Computed values

Measurements on Gd1 Si1 (Pnma) find a = 7.973, b = 3.858, c = 5.753 Å (diffraction, on the paper's own axes). orthorhombic Gd1 Si1 in Pnma was studied in r²SCAN, where its lattice constant a equals 7.971 Å, its lattice constant b equals 3.886 Å and its lattice constant c equals 5.776 Å.

LiBaB9O15 in R-3c was studied in optB88-vdW, where its formation energy equals -2.71 eV/atom.

Within optB86b-vdW, hexagonal Co3 Nb1 in P63mc is found to have a volume of 12.1 Å³/atom.

Ti2InC MAX phase was studied in BEEF-vdW, where its volume equals 15.2 Å³/atom.

In the lab, Bi12GeO20 (I23) shows a band gap of 3.25 eV (photoconductivity). Within r²SCAN0, sillenite Bi12GeO20 is found to have a calculated band gap of 4.73 eV.

In experiments on Co2SiO4 (Pnma), the ordered moment is 3.3 μB (olivine, for Co, neutron diffraction). Within PBEsol, alpha-Co2SiO4 is found to have a spin moment of Co of 2.39 μB.

α-MoO3 in Pnma was studied in PBEsol, harmonic, on the crystal relaxed again in that (remark: relaxed again to an a axis 13% longer than its ground state's), where its highest phonon at Γ with LO-TO splitting equals 1039 cm⁻¹.

When Co3O4 (Fd-3m) is measured, a = 8.09 Å (H1_1 (spinel type), diffraction). Co3O4 in Fd-3m was studied in r²SCANh, where its lattice constant a equals 8.040 Å.

Within B3LYP, tetragonal As2 Fe2 Sr1 in I4/mmm (remark: in its own antiferromagnetic order) is found to have a net magnetic moment of 0.00 μB/atom.

When Cl1 K1 (Fm-3m) is measured, the refractive index is 1.4904 (at 589 nm, 293 K, relative to air). Cl1 K1 was studied in HSE06 (remark: of the electrons alone, at long wavelengths), where its refractive index equals 1.48 and its birefringence equals 0.000.

When O11 Pr2 Te4 (C2/c) is measured, the volume is 14.89 Å³/atom (diffraction). monoclinic O11 Pr2 Te4 in C2/c was studied in LAK, where its volume equals 16.2 Å³/atom.

Experimentally, YPO4 (I41/amd) has a highest zone-centre phonon of 1058 cm⁻¹ (Raman). Within RPBE, xenotime YPO4 in I41/amd (remark: without LO-TO splitting) is found to have a highest zone-center phonon frequency of 991 cm-1.

In the lab, OsSi (P213) shows a band gap of 0.34 eV (cubic). FeSi-type OsSi in P213 (on the r2SCAN structure) was studied in HISS, where its calculated least direct gap equals 1.49 eV.

As measured, YF3 (Pnma) has a = 6.367, b = 6.858, c = 4.393 Å (orthorhombic beta-YF3 type, 293 K, Pnma setting, X-ray diffraction, on the paper's own axes). Within vdW-DF3-opt2, orthorhombic YF3 is found to have a lattice constant a of 6.381 Å, a lattice constant b of 6.870 Å and a lattice constant c of 4.376 Å.

Within r²SCAN, SrFe12O19 in P63/mmc (remark: with HSE06's ε∞) is found to have a highest phonon at Γ with LO-TO splitting of 733 cm⁻¹.

When CuFe2S3 (Pnma) is measured, the ordered moment is 3.2 μB (orthorhombic cubanite, single crystal, for Fe, neutron diffraction). Within LDA, orthorhombic CuFe2S3 (remark: it relaxed far from the starting structure) is found to have a spin moment of Fe of 0.00 μB.

In the lab, Li2Se (Fm-3m) shows a volume of 18.05 Å³/atom (diffraction). Within PBE+D3, antifluorite Li2Se in Fm-3m is found to have a volume of 16.7 Å³/atom.

Within PBE0, orthorhombic Ba3 Cs2 O14 P4 in P212121 (at the r2SCAN geometry) is found to have a calculated band gap of 7.35 eV.

SmNbO4 in C2/c was studied in PBEsol, where its volume equals 12.7 Å³/atom.

Within revPBE+D3, tetragonal Ba2 Nb1 O6 Tb1 in I4/m (remark: 4f levels left out) is found to have a calculated least direct gap of 3.21 eV.

Within r²SCAN+rVV10, corrected for spin-orbit coupling, triclinic TlSbS2 is found to have a formation energy of -0.38 eV/atom.

In experiments on Ba2 In1 Se5 Y1 (Cmc21), a = 4.252, b = 18.74, c = 13.271 Å (153 K, diffraction, on the paper's own axes). Within HSE06, orthorhombic Ba2 In1 Se5 Y1 in Cmc21 is found to have a lattice constant a of 4.278 Å, a lattice constant b of 19.017 Å and a lattice constant c of 13.436 Å.

Within PBE0, hexagonal Mn3Ge is found to have a formation energy of -0.08 eV/atom.

In the lab, Sc3In (P63/mmc) shows a Debye temperature of 343 K (from elastic constants, sound velocity). hexagonal Sc3In in P63/mmc was studied in AM05, where its longitudinal speed of sound equals 5.12 km/s, its transverse speed of sound equals 2.96 km/s and its Debye temperature equals 347 K.